First-principles data

alpha-LiAlO2 (space group R-3m), -1.5% uniaxial strain along [0001]; GGA-PBEsol; average volume per atom 8 Å³ per atom; vs experiment: unstrained LiAlO2 (P41212): volume = 10.43 Å³/atom (345 K, diffraction)